First-principles data

Sn2GeSe6 in P-31m
functional: LDA
arithmetic mean of the Voigt and Reuss shear moduli: 20.55 GPa
Young's modulus (Voigt–Reuss–Hill average): 52.30 GPa
elastic tensor component C11: 121.5 GPa
elastic tensor component C12: 34.47 GPa
elastic tensor component C13: 20.40 GPa

AlAs (aluminum arsenide), ε_biax = -2% in the (001) plane
functional: LAK
volume: 23 Å^3/atom
lab value: unstrained AlAs (F-43m): volume = 22.67 Å³/atom (diffraction)